DFT-LDA gives rutile tin dioxide [P4$_2$/mnm] (-4.5% biaxial strain in (001), no Poisson relaxation) a computed E$_g$ (direct) of 1.815 eV. Experiment gives unstrained SnO2 (rutile, P42/mnm) a band gap of 3.5 eV. GGA-PBEsol gives cubic Li$_3$NaO$_2$ [Pn-3m] (remark: doubtful) an orientationally averaged effective hole mass (harmonic average) of 1.504 m0. HSE06+D3(BJ) predicts that wurtzite zinc oxide [P6$_3$mc] (+3.6% biaxial strain in (0001), no Poisson relaxation) has a computed band-gap energy of 2.39 eV. In experiments on unstrained ZnO (wurtzite, P63mc), the band gap is 3.37 eV. CHGNet 0.3.0 (machine-learned potential) predicts that hexagonal tungsten carbide (biaxial ε$_∥$ = +2.25%, (10-10) plane) has a lowest q = 0 optical phonon frequency ν$_{opt}$ (minus sign if imaginary) of 351.9 cm⁻¹. MACE-MPA-0 (machine-learned potential) predicts that GaB2N2P [P3m1] has a formation energy of -0.35 eV per atom. GGA-PBE gives PbTiO3 [P4mm] (+1.5% biaxial strain in the (001) plane) (remark: doubtful: it relaxed to a cell whose proportions differ from the given one's by over 8%) a V/N of 14.0 Å^3/atom. As measured, unstrained PbTiO3 (P4mm) has a volume of 12.68 Å³/atom (298 K, diffraction). DFT-LDA predicts that cubic AlAg$_2$Li [Fm-3m] has an electronic density of states near the Fermi level (within about 0.2 eV) of 0.262 states/eV per atom, an average Fermi velocity of 12.33 10⁵ m/s, a G$_{Hill}$ of 39.62 GPa, a modulus of elasticity (Hill average) of 104.5 GPa, an elastic modulus C$_{11}$ of 119.9 GPa and an elastic modulus C$_{12}$ of 84.55 GPa. MACE-MPA-0 (machine-learned potential) predicts that trigonal TiVTa$_2$C$_2$ [P3m1] has a formation energy of -0.59 eV per atom. r²SCAN predicts that cubic RuTiWTa [F-43m] has a formation energy of -0.12 eV per atom. GGA-PBEsol gives K2BrCl [P4/mmm] a mass density of 2.436 g/cm3, a nearest-neighbor distance averaged over all atoms of 3.207 Å, an average distance between Cl and its 6 nearest neighbours of 3.207 Å and an average distance between Br and its 6 nearest neighbours of 3.207 Å. PET-MAD-S 1.6 (machine-learned potential) gives rhombohedral aluminum carbide (biaxial ε$_∥$ = +0.5%, (0001) plane) a V/N of 11.6 Å^3/atom. Measurements on unstrained Al4C3 (R-3m) find a volume of 11.42 Å³/atom (diffraction). rSCAN predicts that tetragonal Al$_2$InNAs$_2$ [I-4m2] has a computed band-gap energy of 0.00 eV. GGA-PBEsol predicts that BN [F-43m] has a unit cell dimension a of 3.608 Å, a mass density of 3.510 g/cm3 and a nearest-neighbor distance averaged over all atoms of 1.562 Å. As measured, it has a = 3.62 Å (zincblende, 298 K) and a density of 3480 kg/m³ (cubic (β)). PET-OMAD-S (machine-learned potential) predicts that tetragonal Ga$_2$PSb [P-4m2] has an elastic modulus C$_{44}$ of 43.73 GPa, a Poisson's ratio (Voigt–Reuss–Hill average) of 0.263, a hardness (Vickers, empirical estimate) of 5.183 GPa, a longitudinal sound speed in the polycrystalline material of 4.596 km/s, a polycrystalline transverse sound velocity of 2.607 km/s and a Debye characteristic temperature from elastic data of 299.1 K. GGA-PBEsol predicts that tetragonal ZrTaC$_2$ [P4/mmm] has a V/N of 11.7 Å^3/atom. HSE06@PBE predicts that B4 magnesium oxide (constrained to the ZnO lattice) has a computed E$_g$ (direct) of 5.319 eV. Experimentally, unstrained MgO (Fm-3m) has a band gap of 7.7 eV (direct, optical). PW91 predicts that cubic AgTa$_3$ [Pm-3m] has an electronic density of states near the Fermi level (within about 0.2 eV) of 1.166 states/eV per atom and an average Fermi velocity of 3.803 10⁵ m/s. r²SCAN predicts that hexagonal Nb$_2$AsP [P-6m2] has an electronic density of states near the Fermi level (within about 0.2 eV) of 0.198 states/eV per atom, an average Fermi velocity of 3.429 10⁵ m/s, a G$_{Hill}$ of 112.6 GPa, a modulus of elasticity (Hill average) of 279.4 GPa, an elastic modulus C$_{11}$ of 259.5 GPa and an elastic modulus C$_{12}$ of 103.2 GPa. GGA-PBE predicts that trigonal BAlN$_2$ [P3m1] has an orientationally averaged effective hole mass (harmonic average) of 0.831 m0. DFT-LDA predicts that Sr2Bi [I4/mmm] has a formation energy of -0.84 eV per atom. DFT-LDA predicts that rock-salt rubidium chloride [Fm-3m] has a B$_0$ of 22 GPa. In the lab, it shows a bulk modulus of 16 GPa (NaCl type). vdW-DF-cx gives rhombohedral InScN$_2$ [R-3m] a computed E$_g$ (direct) of 1.492 eV. PET-OMat-S (machine-learned potential) gives VNbC2 [P-6m2] a B$_0$ of 223 GPa. PET-OMAD-S (machine-learned potential) gives Hg4Se3S [P-43m] an excess enthalpy over a mechanical mixture of F-43m HgS and F-43m HgSe of 3.173 meV/atom. r²SCAN predicts that antifluorite rubidium selenide [Fm-3m] (biaxial ε$_∥$ = +1.2%, (001) plane) has an effective mass of electrons of 0.33 m0. optB88-vdW predicts that CsCl-type RuSc has an electronic density of states near the Fermi level (within about 0.4 eV) of 0.855 states/eV per atom. r²SCAN gives defect chalcopyrite HgGa2Te4 [I-4] an orientationally averaged effective hole mass (harmonic average) of 0.200 m0. GGA-PBEsol gives AlB2-type magnesium diboride (-1.5% uniaxial strain parallel to [11-20]) (remark: doubtful) a ρ(300 K) of 5.8 micro-ohm cm. In experiments on unstrained MgB2 (P6/mmm), the resistivity is 9.6 μΩ cm (polycrystal, 300 K). GGA-PBEsol gives rhombohedral GaBAs$_2$ [R3m] a Debye characteristic temperature from elastic data of 438.5 K. SCAN gives L12 SnPt$_3$ an electronic density of states near the Fermi level (within about 0.2 eV) of 0.289 states/eV per atom and an average Fermi velocity of 3.386 10⁵ m/s. HSE06@PBE gives rhombohedral perovskite lanthanum aluminate (P = 1.5 GPa) a computed band-gap energy of 5.91 eV. Experiment gives LaAlO3 (perovskite, R-3c) at ambient pressure a band gap of 5.6 eV. r²SCAN predicts that AlB2-type scandium diboride has a phonon-limited basal-plane resistivity at 300 K of 8.459 micro-ohm cm, a phonon-limited resistivity along the c axis at 300 K of 9.400 micro-ohm cm, an electron-phonon coupling constant λ of 0.319 and an electron mean free path (EMFP) at 300 K of 13.46 nm. In experiments on it, the resistivity is 55 μΩ cm (293 K, approximate, read from a figure).